HSE06+D3 run on Br2 Cl4 H1 Os1 (space group C2/m), (100) in-plane biaxial strain of -3%, no out-of-plane cell relaxation finished: calculated bandgap = 1.79 eV
PBEsol run on Ag4 In3 Sn3 (space group P3m1) finished: calculated bandgap = 0.00 eV
PBEsol run on Ba1 Cu1 F6 Ni1 (space group C2) finished: calculated bandgap = 0.20 eV
PBEsol+DMFT run on TiMnSb (space group P4/nmm), +3.38% shear strain between [001] and [100] finished: calculated bandgap = 0.00 eV
PBEsol run on niccolite (nickel arsenide), +1.5% (101̄0) biaxial strain finished: calculated bandgap = 0.00 eV [experiment: unstrained NiAs (niccolite, P63/mmc): band gap 0 eV (metallic, no gap)]
WC run on Au2 Ni1 (space group Cmmm), atomic ordering with Amm2 symmetry finished: calculated bandgap = 0.00 eV
HSE06+D3(BJ) run on C16H4Cl4N4 (space group P-1), -0.5% biaxial strain in the (010) plane finished: calculated bandgap = 2.29 eV
r2SCAN run on Hg3 Mg1 S1 Te3 (space group Pmm2) (remark: doubtful: so small a gap may close between the k-points) finished: calculated bandgap = 0.09 eV
PBEsol+SOC run on Co1 Si2 Ti2 V1 (space group R3m) finished: calculated bandgap = 0.00 eV
vdW-DF2 run on Ba2 S5 Sn1 Sr2 (space group P1), P1-ordered, unlike-pair fraction 56% finished: calculated bandgap = 1.88 eV
PBEsol run on MnCoPtAu6 (space group Cm) finished: calculated bandgap = 0.00 eV
LDA run on C1 Cu1 N1 S1 (space group P6₃mc), -4.5% axial strain in the [112̄0] direction finished: calculated bandgap = 2.10 eV [experiment: unstrained C1 Cu1 N1 S1 (P63mc): band gap 3.6 eV]
AK13 run on Ag3 In1 O8 P2 (space group C2/m), (001) in-plane biaxial strain of +3%, no out-of-plane cell relaxation finished: calculated bandgap = 2.52 eV
PBEsol0 run on Br7 Ga1 Se1 (space group Pc), +1% axial strain in the [100] direction finished: calculated bandgap = 3.81 eV
r²SCAN+D3(BJ) run on Se3 Te2 (space group Cc) finished: calculated bandgap = 0.90 eV [experiment: Te0.4Se0.6 (alloy, P3121): band gap 1.25 eV (film, transmittance and reflectance)]
PBEsol run on F4 La2 Sr1 Te2 (space group I4/mmm), -1% axial strain in the [001] direction finished: calculated bandgap = 0.60 eV
LDA run on Ge2 O6 Pb1 Sr1 (space group Fm3̄m), -0.75% axial strain in the [111] direction finished: calculated bandgap = 0.00 eV
revTPSS run on YIr2Si2 (space group P4/nmm) finished: calculated bandgap = 0.00 eV [experiment: band gap 0 eV (a metal, no gap)]
PBEsol run on Mo3VO8 (space group Pmm2) finished: calculated bandgap = 0.00 eV
SCAN+rVV10 run on Ga2 N5 Sc3 (space group I4̄m2), -1.2% (001) biaxial strain finished: calculated bandgap = 2.30 eV
M06-SX run on Al1 Au1 Hg2 S4 (space group I4̄2m) finished: calculated bandgap = 1.18 eV
rVV10 run on Ir1 Nb1 (space group Pmma) finished: calculated bandgap = 0.00 eV [experiment: Ir1 Nb1 (phase not stated): band gap 0 eV (a metal, no gap)]
PBEsol+D3 run on gamma-Si3N4 (space group Fd-3m), +1.6% uniaxial strain along [110] finished: calculated bandgap = 3.03 eV [experiment: unstrained Si3N4 (Fd-3m): band gap 5.05 eV]
DD-RSH-CAM run on Lu2 O5 Se1 (space group Aem2) finished: calculated bandgap = 5.93 eV